Q: What does HSE06 give for TlClO3 (R3m)?
A: The calculated band gap is 5.66 eV.

Task: estimate the DD-r²SCANH with spin-orbit coupling result for Na2HgI4 (I-42m).
Answer: calculated band gap 3.69 eV

Q: What does r2SCAN give for Bi2Ir2Cs (I4/mmm) (wavelength: 633, thickness: 10)?
A: The least plasma energy over polarisations is 1.97 eV, the ratio of the second-greatest to the greatest of the three principal plasma energies is 1, the width of the clear window above the lowest plasmon is 0.00 eV, the reflectance at 633 nm is 38 %, the plasmonic quality −ε1/ε2 at 633 nm is 0.00 and the lightness L* is 70.

Task: estimate the HSE06 result for Be2SrK2H8 (R-3m).
Answer: calculated band gap 5.53 eV

Task: estimate the r2SCAN result for LuOs2Si2 (I4/mmm).
Answer: width of the hyperbolic range of photon energy 0.00 eV, chroma C* 3, lightness L* 67, redness a* 3, yellowness b* 1 and least plasma energy over polarisations 4.48 eV

Q: What does r2SCAN give for TlIrLi2H6 (R3m)?
A: The formation energy is -0.30 eV/atom.

Q: What does r2SCAN give for Si3P2 (C2/m)?
A: The magnetic moment is 0.00 μB/atom.

Q: What does r2SCAN give for GaMg (Pm-3m)?
A: The volume is 18.6 Å³/atom.
When GaMg (I41/a) is measured, the volume is 19.16 Å³/atom (diffraction).

Q: What does r2SCAN give for SrIrN (P42/mmc)?
A: The density is 8.76 g/cm³, the energy above competing phases is -127 meV/atom, the cohesive energy is 5.29 eV/atom and the states at Fermi level is 0.26 per eV per atom.

Task: estimate the HSE06 result for Ti2BiAgO6 (Cm).
Answer: calculated least direct gap 3.50 eV

Q: What does r²SCAN+rVV10 give for SnPbRa (P-3m1)?
A: The magnetic moment is 0.00 μB/atom.

Task: estimate the r²SCAN+D4 result for AlI2Br (Cmc21).
Answer: magnetic moment 0.00 μB/atom

Q: What does HSE06 give for cubic Na3PS4?
A: The calculated least direct gap is 3.33 eV.
In the lab, Na3PS4 (P-421c) shows a band gap of 4.05 eV (powder, UV-vis diffuse reflectance).

Task: estimate the r²SCAN, averaged at 300 K result for ordered PbInI0.5Br2.5 (P1).
Answer: mean hole mass 0.907 mₑ

Task: estimate the PBEsol result for SnBa4S4F4 (I-42m).
Answer: density 4.57 g/cm³

Task: estimate the r2SCAN result for VTi2B4 (Imm2).
Answer: phonon-limited resistivity at 300 K along the best direction in r2SCAN 8.88 μΩ cm, ratio of the highest to the lowest resistivity by direction in r2SCAN 2.12, phonon-limited resistivity at 77 K by Ziman's formula in r2SCAN 0.45 μΩ cm, rise of the phonon-limited resistivity with temperature at 300 K in r2SCAN 0.517 % per K, Drude lifetime of the electrons at 300 K 22.5 fs and plasma energy in r2SCAN 4.07 eV

Task: estimate the r2SCAN result for PdMgLu (P-62m).
Answer: mean absorption of a small sphere in water from 700 to 1350 nm 4.5 μm² per μm³ and mean absorption of a small sphere in water from 400 to 700 nm 28.8 μm² per μm³

Task: estimate the HSE06 result for SnBr2 (Pnma).
Answer: calculated least direct gap 3.52 eV
Experiment gives it a band gap of 3.4 eV (powder, 300 K, diffuse reflectance).

Task: estimate the r²SCAN with spin-orbit coupling result for IrSbSe (Pmn21).
Answer: spin splitting at the conduction edge in r2SCAN 120 meV and spin splitting at the valence edge in r2SCAN 10 meV

Task: estimate the r²SCAN+rVV10 result for α-NaFeO2-type HfSrN2 (R-3m).
Answer: density 8.63 g/cm³, energy above competing phases -122 meV/atom and cohesive energy 6.23 eV/atom

Q: What does r²SCAN+rVV10 give for CdI2-type SiS2 (P-3m1)?
A: The magnetic moment is 0.00 μB/atom.

Task: estimate the the Bethe-Salpeter equation (on r²SCAN's bands) result for TlK2Cl3 (Cmmm).
Answer: binding energy of the lowest singlet exciton by the Bethe-Salpeter equation 0.571 eV, height of the first bright exciton above the lowest singlet 0.000 meV, total oscillator strength of the first bright exciton 0.61 per nm³, best-polarised oscillator strength of the first bright exciton 1.8 per nm³ and height of the lowest singlet exciton above the lowest triplet 219.5 meV

Task: estimate the HSE06 result for SrHfP2 (R-3m).
Answer: calculated band gap 0.00 eV

Task: estimate the r²SCAN+rVV10 result for BaCaMg4Bi4 (P2/m).
Answer: volume 31.8 Å³/atom